DFT results

formula	symmetry	case	observed	theory	remark	result
Au3InSn3	R-3	-	-	PET-OMat-S (machine-learned potential)	without LO-TO splitting	highest zone-center phonon frequency 138 cm-1
SbNi2GaO6	R3	-	-	SCAN+rVV10	-	volume 10 Å³/atom
YCdAl	P63/mmc, No. 194	-	-	DFT-r2SCAN	-	calculated band gap 0.0 eV
CsNaTeSe	P3m1	-	-	MS1	-	volume 42 Å³/atom
CaAg6Sb2	P4/mmm, No. 123	-	-	DFT-PBEsol	-	density of states within about 0.2 eV of the Fermi level 0.328 states/eV per atom; elastic constant C12 47.93 GPa; elastic constant C13 68.20 GPa; elastic constant C44 19.86 GPa
TiCoCu	I4mm, No. 107	P = 5 GPa	-	TM	-	net magnetic moment 0.2 μB/atom
CaAl2Se2S2	P-4	-	-	DFT-r2SCAN	-	volume 25 Å³/atom
ordered Ba3As1.5P0.5	Cm, No. 8	-	-	r2SCAN0	-	calculated smallest direct gap 1.669 eV
VCr5	Cmmm, No. 65	-	-	DFT-PBEsol	-	formation energy 0.0 eV/atom
Ni7AgIn4	Imm2, No. 44	-	-	MACE-MPA-0 (machine-learned potential)	-	volume 15 Å³/atom
Sr3V2O8	R-3m, No. 166	-	-	DFT-PBEsol	-	elastic constant C33 215.5 GPa; elastic constant C44 32.12 GPa; Poisson's ratio (Hill average) 0.320; longitudinal speed of sound in a polycrystal 5.529 km/s; transverse speed of sound in a polycrystal 2.842 km/s; elastic Debye temperature 394.4 K
Sr2Cu2O5	Pbam, No. 55	under uniaxial strain of -1.2% in the [100] direction	-	PET-OMAD-S (machine-learned potential)	-	energy relative to the unstrained cell 0.672 meV/atom; uniaxial stress, positive in tension -1.479 GPa
La2BiAs	P4/mmm	at 1 GPa	-	DFT-r2SCAN	-	density of states within about 0.2 eV of the Fermi level 0.059 states/eV per atom
Ru3Ag2NiAl2	P4/mmm	-	-	PET-OMat-S (machine-learned potential)	-	bulk modulus 150 GPa
ordered Sc3Zr0.5Ti0.5	Pmm2, No. 25	-	-	DFT-PBEsol	-	density of states within about 0.2 eV of the Fermi level 1.690 states/eV per atom; spin polarisation near the Fermi level -8.74 %; largest spin moment on one atom 0.579 μB
hexagonal VB2	-	biaxially strained by -0.8% in the (0001) plane	unstrained VB2 (P6/mmm): band gap = 0 eV (a metal, no gap)	DFT-r2SCAN	-	calculated band gap 0.0 eV